Calculated properties

[DFT-r2SCAN] Be3BAs4 (space group #121): volume per atom = 16 Å³/atom
[DFT-r2SCAN] In11S16 (space group #115): ρ_calc = 4.54 g/cm3, ΔE vs. competing phases = 18 meV atom⁻¹, energy of cohesion = 3.46 eV/atom, DOS(E_F) = 0.14 per eV per atom
[r²SCAN+U] NiZnCu2O4 (space group #91): energy of the lowest non-ferromagnetic order relative to the ferromagnetic state = -79 meV per magnetic atom
[r²SCAN+U] MoO3 (space group Pmc21): heat of formation = -1.9 eV/atom [measured: MoO3 (orthorhombic MoO3 type, Pnma): formation enthalpy -180.3 kcal/mol (298 K)]
[DFT-r2SCAN] Sr2LiGe6 (space group #38): heat of formation = -0.3 eV/atom
[Boltzmann equation in r²SCAN+rVV10] PdBr2 (space group #148): relative coherence contribution to the lattice thermal conductivity at room temperature (BTE, r2SCAN) = 6.82 %, lattice thermal conductivity anisotropy ratio κ_max/κ_min at room temperature (BTE, r2SCAN) = 1.11, smallest principal value of the lattice thermal conductivity tensor at room temperature from the Boltzmann transport equation with r²SCAN = 0.73 W/m·K, r2SCAN BTE mode-averaged phonon linewidth normalized by frequency at room temperature = 1.46 %, directionally averaged lattice thermal conductivity κ_L at room temperature from the r2SCAN phonon BTE = 0.79 W/m·K
[DFT-r2SCAN] SnGa2CdN4 (space group #31): net magnetic moment μ = 0.0 μ_B/atom
[DFT-r2SCAN] TaLuO4 (space group #88): clamped-ion dielectric permittivity ε(∞) = 4.36, lowest optical phonon frequency ω_opt(Γ) = 81 1/cm, max. Gamma-point phonon frequency (incl. LO/TO splitting) = 811 1/cm, mean polar phonon frequency = 148 1/cm [measured: TaLuO4 (M'-type fergusonite, P2/a, P2/c): electronic permittivity 4.18 (ceramic, 300 K, infrared reflectivity fit)]
[DFT-HSE06] RuBa2O5 (space group #107): computed E_g^dir = 2.30 eV
[r²SCAN+rVV10] chalcopyrite ZnGeAs2: shear modulus G = 44 GPa, Young's modulus = 110 GPa
[r²SCAN+U] MoZnPb2O6 (space group #44): net magnetic moment μ = 0.0 μ_B/atom
[DFT-r2SCAN] NbHfBa2O6 (space group #225): volume per atom = 14 Å³/atom
[phonons alone in r²SCAN, at 300 K] Mo5Sc4C9 (space group #187): electron λ_mfp (300 K, r2SCAN) = 1.7 nm
[DFT-r2SCAN] Bi3Rh2CoHf3 (space group #44): volume per atom = 21 Å³/atom
[DFT-r2SCAN] PtGe4 (space group #68): ρ_calc = 9.07 g/cm3, ΔE vs. competing phases = 161 meV atom⁻¹, energy of cohesion = 4.27 eV/atom, DOS(E_F) = 0.16 per eV per atom
[r²SCAN+rVV10] SnGa2MgAs4 (space group #121): shear modulus G = 33 GPa, Young's modulus = 84 GPa
[DFT-HSE06] RbSbTe4 (space group #2): computed E_g^dir = 0.79 eV, bandgap calculated with spin–orbit coupling (SOC) = 0.62 eV
[DFT-r2SCAN] SnZrO4 (space group #47): ρ_calc = 6.06 g/cm3, ΔE vs. competing phases = 40 meV atom⁻¹, energy of cohesion = 6.15 eV/atom
[r²SCANh] Ta4TlLi4Cs7O16 (space group #1): computed band gap = 4.8 eV
[r²SCAN+rVV10 with independent particles and HSE06's gap, at long wavelengths] CdKAs (space group #194): static birefringence Δn (IPA) = 1.336, long-wavelength refractive index (IPA) = 3.26
[DFT-HSE06] trigonal GeSb4Te7: computed band gap = 0.5 eV [measured: GeSb4Te7 (amorphous): optical gap 0.5 eV (film, optical transmission)]
[a learned potential, on a structure that the potential relaxed and DFT didn't] Bi2Nd6O7 (space group #49): mean atomic volume of the structure optimised with a machine-learned potential and not with DFT = 20.00 Å³/atom, energy of formation ΔE_f from a machine-learned interatomic potential at the geometry optimized with that potential rather than DFT = -3.127 eV/atom, ML-potential decomposition energy (negative if stable, structure relaxed by the potential and not by DFT) = 52 meV atom⁻¹
[DFT-r2SCAN] AlZn6Cu6 (space group #42), (110) surface plane: surface formation energy = 1.5 J/m^2
[r²SCAN+U] double perovskite WNiBa2O6: net magnetic moment μ = 0.0 μ_B/atom